* CeRbS2 [R-3m, No. 166]: GGA-PBEsol volume 28.5 Å^3/atom [measured: volume 29.77 Å³/atom (293 K, diffraction)]
* Ba2TlKBr6 [R3, No. 146]: r2SCAN+rVV10 volume 41.4 Å^3/atom